monoclinic GaAlO3 (space group C2/m), -2% biaxial strain in the (001) plane; PBE0@PBE; calculated lowest direct band-gap energy E_dir: 6.444 eV; vs experimental value: GaAlO3 (alloy, R-3c): band gap 6.45 eV (film, XPS energy-loss onset)